DFT results

| Formula | Symmetry | Case | measured | Functional | Result |
|---|---|---|---|---|---|
| PrPO4 | P21/c, monoclinic | - | formation enthalpy = -1983 kJ/mol, or -3.426 eV/atom (powder, 298 K, oxide melt solution calorimetry) | r2SCAN | formation energy -3.25 eV/atom |
| SrHfO3 | P4/mbm | electrons | - | r²SCAN + SOC | Seebeck coefficient at 900 K (doping 1e+18 per cm³) -620 μV/K; Seebeck coefficient at 900 K (doping 1e+19 per cm³) -423 μV/K; Seebeck coefficient at 900 K (doping 1e+20 per cm³) -238 μV/K; Seebeck coefficient at 900 K (doping 1e+21 per cm³) -95 μV/K |